## Co₈Ir₁₅Zn₉ in No. 187
r2SCAN meta-GGA results
ρ_calc: 15.37 g/cm^3
energy above the convex hull of competing phases: 57 meV per atom
E_coh per atom: 5.01 eV per atom
N(EF): 0.53 per eV per atom

## LuMnB₂ in No. 62
r2SCAN meta-GGA results
shear elastic modulus: 133 GPa
tensile modulus: 300 GPa

## Zr3CdC2Te in P3m1
r2SCAN meta-GGA results
ρ_calc: 6.98 g/cm^3
E_coh per atom: 5.88 eV per atom
N(EF): 0.337 per eV per atom

## Ti2AuN in P4/nmm, (001) surface
r2SCAN meta-GGA results
work function: 4.4 eV

## Y₂₇Ge₅₃ in No. 5
r2SCAN meta-GGA results
ρ_calc: 5.92 g/cm^3
energy above the convex hull of competing phases: 47 meV per atom
E_coh per atom: 4.61 eV per atom
N(EF): 0.26 per eV per atom

## Pb3TiO8 in P2/c
r2SCAN+rVV10 results
ρ_calc: 8.79 g/cm^3
energy above the convex hull of competing phases: 4 meV per atom
E_coh per atom: 4.70 eV per atom

## tricalcium tellurate in No. 206
HSE06 hybrid DFT results
computed direct band gap: 3.54 eV

## Ni₃Pt₆InSn₂Sb₆ in No. 189
r2SCAN meta-GGA results
shear elastic modulus: 45 GPa
tensile modulus: 121 GPa

## Lu2Ni2O7 in Fd-3m, (110) surface, no spin
r2SCAN meta-GGA results
remark: may be polar
E_surf: 1.9 J m-2

## SrCa4O5 in I4/m
HSE06 hybrid DFT results
computed E_gap: 5.2 eV

## Y₃Ni₂RhSb₃ in No. 156
r2SCAN meta-GGA results
ρ_calc: 7.20 g/cm^3
energy above the convex hull of competing phases: 24 meV per atom
E_coh per atom: 4.87 eV per atom
N(EF): 0.35 per eV per atom

## Ti₃CuSi₃(113) in No. 63
r2SCAN meta-GGA results
E_surf: 1.9 J m-2

## Zr₅Si₃ in No. 140
r2SCAN meta-GGA results
computed E_gap: 0.0 eV
experimental value: Zr5Si3 (P63/mcm): band gap 0 eV (a metal, no gap)

## wurtzite-derived beryllium silicon nitride
r2SCAN meta-GGA results
B0: 235 GPa

## Sr₈Bi₃SbO₁₈ in No. 2
r2SCAN meta-GGA results
shear elastic modulus: 52 GPa
tensile modulus: 135 GPa

## HfN in P63/mmc, no spin
r2SCAN meta-GGA results
ρ_calc: 13.55 g/cm^3
E_coh per atom: 7.34 eV per atom
N(EF): 0.167 per eV per atom
experimental value: HfN (Fm-3m): density 14 g/cm³, cohesive energy 371 kcal/mol, or 8.04 eV per atom

## TaCr2 in Fd-3m
DFT (PBEsol) results
volume per atom: 13 Å3/atom
experimental value: TaCr2 (P63/mmc): volume 14.11 Å³/atom (diffraction)

## LiMg₂Ni₃ in No. 194
r2SCAN meta-GGA results
volume per atom: 13 Å3/atom

## Mo2GeCAs in P3m1
r2SCAN meta-GGA results
ρ_calc: 7.88 g/cm^3
energy above the convex hull of competing phases: 240 meV per atom
E_coh per atom: 5.09 eV per atom
N(EF): 0.31 per eV per atom

## KTa₆Se₈ in No. 147
r2SCAN meta-GGA results
enthalpy of formation: -0.9 eV per atom

## Ga₅Al₃GeO₁₄ in No. 12
r2SCAN meta-GGA results
shear elastic modulus: 94 GPa
tensile modulus: 240 GPa

## Ba₃LaH₉ in No. 156
r2SCAN meta-GGA results
net spin moment: 0.0 μB/atom

## Sr₅O₂(AsO₃)(AsO₄) in No. 4
HSE06 hybrid DFT results
computed E_gap: 4.9 eV

## RbLaO(CO3) in P-6m2
r2SCAN meta-GGA results
ρ_calc: 4.37 g/cm^3
energy above the convex hull of competing phases: 62 meV per atom
E_coh per atom: 5.85 eV per atom

## indium orthovanadate in No. 63
r2SCAN meta-GGA results
ρ_calc: 4.69 g/cm^3
energy above the convex hull of competing phases: -44 meV per atom
E_coh per atom: 5.35 eV per atom
experimental value: InVO4 (phase not stated): density 4.61 g/cm³ (crystalline phase)

## Hf₅TaN₆ in No. 12
r2SCAN meta-GGA results
net spin moment: 0.0 μB/atom

## Ti₂Co(105) in No. 139
r2SCAN meta-GGA results
work function: 3.8 eV

## ScHfW₃C₅ in No. 31
r2SCAN meta-GGA results
net spin moment: 0.0 μB/atom

## TlBa2TaNb2O10 in Pmma
r2SCAN meta-GGA results
volume per atom: 15 Å3/atom

## Ta₄Os in No. 87
r2SCAN meta-GGA results
volume per atom: 17 Å3/atom

## Ag2Ga2Te3S in C2, (101) surface
r2SCAN+rVV10 results
ionisation energy: 5.3 eV

## Mg₂Hg₈SeS₉ in No. 1
r2SCAN+rVV10 results
shear elastic modulus: 11 GPa
tensile modulus: 29 GPa